Calculated properties

Crystal, Symmetry, Case, Method, Remark, Result, experiment
CoNi3Al4, R-3m, +1.5% biaxial strain in the (0001) plane, EAM (force field), -, "energy relative to the unstrained cell 5.587 meV/atom; mean in-plane stress, positive in tension 5.122 GPa", -
zircon (ZrSiO4), -, "under uniaxial strain of +1.5% in the [001] direction, other dimensions fixed", PBE0@PBE, -, theoretical band gap 7.56 eV, "unstrained ZrSiO4 (body-centred tetragonal, I41/amd): band gap 6.5 eV (approximate)"
CaIn intermetallic, Pm-3m, -2% strain applied along the [111] axis, DFT (PBE), -, volume 28.5 Å³ per atom, -
MgZn3S2Se2, P3m1, -, PBEsol+D3, without LO-TO splitting, top optical phonon 386 cm⁻¹, -
Pd2Co3 intermetallic, R-3m, +1.6% biaxial strain parallel to (001), DFT (PBEsol), -, net moment 1.19 μB per atom, -
lead nickel fluoride Pb2Ni3F10, C2/m, -, PBE+U, -, lattice constant a 18.63 Å; lattice constant b 5.935 Å; lattice constant c 7.697 Å; β of the conventional cell 111.3 °, -
MgAgCu intermetallic, Imma, -, DFT-LDA, -, volume 15.7 Å³ per atom, -
β-Si3N4, P63/m, "+2.4% biaxial strain in the (0001) plane, other dimensions held", hybrid DFT (HSE06), -, theoretical band gap 5.69 eV, unstrained Si3N4 (amorphous): band gap 5.0 eV (298 K)
TaWS2Se2, P3m1, -1.5% biaxial strain in the (0001) plane, vdW-DF-C09, "doubtful: the average over energy may be far from the value at the Fermi level itself, and can even change the other way", density of states within about 0.2 eV of the Fermi level 0.437 states/eV per atom, -
magnesium iridium arsenide MgIrAs2, R3m, under 3 GPa pressure, PET-MAD-S 1.6 (machine-learned potential), -, volume 22.5 Å³ per atom, -
Al2AsSb, P3m1, -, revPBE, without LO-TO splitting, top optical phonon 340 cm⁻¹, -
MoN (molybdenum mononitride), P63/mmc, -0.8% biaxial strain parallel to (0001), PET-OMAD-S (machine-learned potential), -, volume 9.7 Å³ per atom, unstrained MoN (P63mc): volume 10.01 Å³/atom (diffraction)
Cs2Se (cesium selenide), P63/mmc, -, PET-MAD-S 1.6 (machine-learned potential), -, bulk modulus 17 GPa, -
SrHfO3 (strontium hafnate), R3m, under 20 GPa pressure, RPBE, -, volume 13.2 Å³ per atom, -
FeO (iron(II) oxide), I-4m2, under 1.5 GPa pressure, revPBE, -, density of states within about 0.4 eV of the Fermi level 1.130 states/eV per atom; largest spin moment on one atom 2.866 μB, "FeO (Fm-3m): ordered moment 4.03 μB (for Fe, for the composition Fe₀.₉₉O, at 8 K, by neutron diffraction, on a powder)"
CaCdS2O8, Amm2, -, DFT (PBEsol), -, lattice constant a 6.929 Å; lattice constant b 6.901 Å; lattice constant c 6.214 Å; density 3.851 g/cm³; mean distance to the nearest neighbour 1.621 Å; shortest distance from O to its first shell of neighbours 1.481 Å, -
Na6S5O, P31m, +3.6% biaxial strain parallel to (0001), DFT (PBEsol), -, theoretical smallest direct gap 1.062 eV, -
AgPtCu6 intermetallic, P-6m2, -, LAK, -, density of states within about 0.2 eV of the Fermi level 0.275 states/eV per atom, -
TiS2, P-3m1, on the lattice of SnS2, hybrid DFT (HSE06), -, theoretical band gap 1.02 eV, "unstrained TiS2 (1T, P-3m1): band gap 0.17 eV"
HfTi3O8, C222, "+3% biaxial strain in the (100) plane, other dimensions held", LAK, -, theoretical smallest direct gap 2.794 eV, -
AlNO4, P3121, -, DFT (PBEsol), -, mean electron mass 0.55 electron masses, -
lead mercury bromide PbHgBr4, -, two-dimensional (2D) nanosheet, DFT (PBEsol), -, electron affinity 4.78 eV, -
gold bismuth gallium oxide Au2BiGaO4, P-3m1, -, MACE-MPA-0 (machine-learned potential), without LO-TO splitting, top optical phonon 576 cm⁻¹, -
ordered Ta0.5Nb0.5P, Imm2, +0.5% strain applied along the [010] axis, DFT (PBEsol), -, lattice constant a 3.302 Å; lattice constant b 3.337 Å; lattice constant c 11.27 Å; density 8.977 g/cm³; mean distance to the nearest neighbour 2.515 Å; shortest distance from P to its first shell of neighbours 2.512 Å, -